Computed values

We ran CAM-B3LYP on ZnErCsTe3 (space group Cmcm) (structure relaxed with r2SCAN+rVV10) (remark: 4f levels left out) and found that its calculated least direct gap is 4.62 eV. In experiments on it, the band gap is 2.12 eV (orthorhombic, approximate).
We ran PBE0 on Sn3ZnCs2Se8 (space group P2_12_12_1) (remark: it relaxed far from the starting structure) and found that its lattice constant a is 7.877 Å, its lattice constant b is 13.766 Å and its lattice constant c is 18.659 Å. Measurements on it find a = 7.815, b = 12.653, c = 18.375 Å (293 K, diffraction, on the paper's own axes).
We ran HSEsol on BST50 (space group Fm-3m) and found that its lattice constant a is 7.814 Å.
We ran revPBE+D3 on RbBi2 (space group Fd-3m) and found that its formation energy is -0.3 eV/atom.
When cesium nitrate (space group P3_1) is calculated with PBE0, the calculated band gap is 6.3 eV.
When MnWO4 (space group P2/c) is calculated with vdW-DF3-opt2, the isotropic shear modulus is 59.8 GPa, the isotropic Young's modulus is 156 GPa, the isotropic Poisson's ratio is 0.305, the elastic constant C11 is 190 GPa, the elastic constant C12 is 89.6 GPa and the elastic constant C13 is 103 GPa.
We ran optB88-vdW on berthierite (FeSb2S4) (space group Pnma) and found that its lattice constant a is 11.316 Å, its lattice constant b is 3.655 Å and its lattice constant c is 13.774 Å. When it is measured, a = 11.423, b = 3.765, c = 14.174 Å (diffraction, on the paper's own axes).
When magnesium oxide is calculated with MS2, the lattice constant a is 4.196 Å. Experimentally, MgO (Fm-3m) has a = 4.212 Å (fcc, 298 K).
When Cu2CoSnS4 (space group I-42m) is calculated with revPBE (remark: without LO-TO splitting), the highest zone-center phonon is 306 cm-1.
We ran DFT (PBE) on anti-CdCl2-type diyttrium carbide and found that its formation energy is -0.3 eV/atom.
When MnSiO3 (space group P21/c) is calculated with vdW-DF2 (remark: in its own antiferromagnetic order), the magnetic moment is 0.0 μB/atom.
When bixbyite dysprosium oxide (r²SCAN-relaxed geometry) is calculated with DD-r2SCANH (remark: 4f levels left out), the calculated band gap is 6.6 eV. Experimentally, Dy2O3 (Ia-3) has a band gap of 5.0 eV.
When KZn4B3O9 (space group P2/c) (r²SCAN-relaxed geometry) is calculated with CAM-B3LYP, the calculated least direct gap is 7.98 eV.
When pyrite-type osmium diselenide is calculated with optB88-vdW, the lattice constant a is 6.036 Å. As measured, OsSe2 (Pa-3) has a = 5.94 Å (C2 (pyrite type), diffraction).
When CdI2-type tin diselenide is calculated with r2SCANh, the calculated least direct gap is 1.96 eV. As measured, SnSe2 (P-3m1) has a smallest direct gap of 1.62 eV (CdI2 type (C6), direct transition, optical absorption).
When rutile germanium dioxide is calculated with DFT (r2SCAN), the formation energy is -1.8 eV/atom. In experiments on it, the formation enthalpy is -580.2 kJ/mol (crII, 298.15 K).
When boron carbide (space group Cm) is calculated with r2SCAN0, the lattice constant a is 8.718 Å, the lattice constant b is 5.575 Å, the lattice constant c is 5.025 Å and the cell angle β is 118.80 degrees.
We ran PBE+D3 on AlTa4C3 (space group P6_3/mmc) (remark: without LO-TO splitting) and found that its highest zone-center phonon is 727 cm-1. As measured, it has a highest zone-centre phonon of 685 cm⁻¹ (α, highest Raman-active mode, E1g, Raman spectroscopy).
When Sn2Ga2S5 (space group Pna2_1) is calculated with hybrid DFT (HSE06), the formation energy is -0.7 eV/atom.
When inverse spinel cobalt gallate (space group Imma) is calculated with r2SCAN+D3, the volume is 10 Å³/atom.
We ran rVV10 on Cr5Ge3 (space group I4/mcm) and found that its volume is 13 Å³/atom.
When K2Mn(SO4)2·2H2O (space group P-1) is calculated with vdW-DF2, the volume is 12 Å³/atom. As measured, it has a volume of 11.94 Å³/atom (diffraction).
When orthorhombic perovskite neodymium scandate is calculated with r2SCAN0 (remark: 4f levels left out), the calculated least direct gap is 7.33 eV. In the lab, NdScO3 (Pnma) shows an optical gap of 5.52 eV (extrapolated as a direct edge, at an unstated temperature, by spectroscopic ellipsometry, on a film).
We ran RPBE on platinum and found that its lattice constant a is 3.993 Å. In the lab, it shows a = 3.93 Å (fcc, 300 K).
We ran LC-ωPBE on Sr2Bi2O5 (space group Pnma) (on the r2SCAN structure) and found that its calculated least direct gap is 7.98 eV.
When PtLa (space group Cmcm) is calculated with r2SCAN+D4, the formation energy is -1.3 eV/atom. Experimentally, PtLa (Cmcm) has a formation enthalpy of -199 kJ/mol (298 K, high temperature calorimetry).
When CoBaF4 (space group Cmc2_1) is calculated with hybrid DFT (HSE06) (remark: in its own antiferromagnetic order), the magnetic moment is 0.0 μB/atom.
We ran HSEsol on rutile zinc fluoride (space group P4_2/mnm) and found that its static dielectric constant is 7.
We ran optB86b-vdW on C14 Mn2Sc (space group P6_3/mmc) and found that its formation energy is -0.2 eV/atom.
When pyrochlore yttrium dititanate is calculated with hybrid DFT (HSE06), the highest phonon at Γ with LO-TO splitting is 801 cm⁻¹.
When Rb3Sb2Br9 (space group P-3m1) is calculated with PBE+D3, the volume is 36 Å³/atom. In experiments on it, the volume is 37.89 Å³/atom (diffraction).
We ran r2SCAN0 on hexagonal lanthanum bromide and found that its calculated least direct gap is 5.67 eV. In the lab, it shows an optical gap of 5.4 eV (10 K, synchrotron luminescence excitation spectra).